compound	symmetry	functional	heat of formation [eV/atom]	expt.
rhombohedral LiHoS₂	R-3m	r2SCAN	-2.13	-
rhombohedral ZrI₃	R32	r²SCAN+D4	-1.08	ZrI3 (phase not stated): formation enthalpy -397.48 kJ/mol, or -1.0299 eV/atom (298 K)
RbFeZnAs2	I-4m2	r²SCAN+rVV10	-0.43	-
orthorhombic TlNbO₃	Ima2	r2SCAN	-2.33	-
rhombohedral Li₇PaO₆	R3	r2SCAN	-2.49	-
NaGaGe	P63/mmc	r2SCAN	-0.22	-
monoclinic CsCr₃TeO₈	C2/m	r²SCAN+U	-1.98	-
Na2CaBe2F8	C2/c	r²SCAN0	-3.63	-
IrGe	P63/mmc	r2SCAN	-0.28	IrGe (Pnma): formation enthalpy -66.2 kJ/mol (by direct synthesis calorimetry)
monoclinic Rb₃K₂Fe₂F₉	C2/c	r²SCAN+U	-2.82	-
tetragonal Sr₂TiSiN₄	I-4	HSE06	-1.24	-
orthorhombic Na₂CuCdF₇	Imma	HSE06	-2.25	-
monoclinic CsN₃	C2/m	r²SCAN+rVV10	-0.24	CsN3 (I4/mcm): formation enthalpy -2.4 kcal/mol (298 K)
rhombohedral Yb₃LuMg₃Al	R-3m	r2SCAN	-0.15	-
BaVS3	Cmc21	HSE06+D3	-1.69	-
tetragonal BaZnBr₄	I4₁/a	r²SCAN+rVV10	-1.77	-
TiCuZn2	Fm-3m	r2SCAN	-0.14	-
monoclinic LiI	C2/c	PBE	-1.21	LiI (NaCl type, Fm-3m): formation enthalpy -64.6 kcal/mol (298 K)
monoclinic K₄Mn₃F₁₂	P2/m	r²SCAN+U	-3.01	-
orthorhombic C₂NSCl₂F	P2₁2₁2₁	r²SCAN+D4	-0.17	-
tetragonal LuHf₂Pt₃Sn₃	I-4m2	PBE	-0.97	-
Na2Mn(SO4)F2	P-1	r2SCAN	-2.24	-
cubic Sc₄Ir₇Si₆	Im-3m	r2SCAN	-1.13	-
hexagonal BeAl₂O₄	P6₃mc	HSE06	-3.06	BeAl2O4 (Pnma): formation enthalpy -2301 kJ/mol (298 K, Kubaschewski's thermochemical tables)
orthorhombic CsBi	P2₁2₁2₁	PBE	-0.40	-
tetragonal Cs₂In₂ClF₅	I4mm	r²SCAN+rVV10	-2.58	-
monoclinic wolframite-type CuWO₄	P2/c	PBEsol	-1.62	CuWO4 (P-1): formation enthalpy -1105 kJ/mol (298 K)
NaCuFe2Te3S	Cm	r2SCAN	-0.39	-
monoclinic SbAsTeS	P2₁/m	r²SCAN+rVV10	-0.11	-
rhombohedral Mn₃Cr₃Se₈	R-3m	r²SCAN+rVV10	-0.86	-
tetragonal CuFeVS₄	P-42c	r2SCAN	-0.70	-
tetragonal Bi₂OS₂	P4/nmm	r²SCAN+rVV10	-0.79	-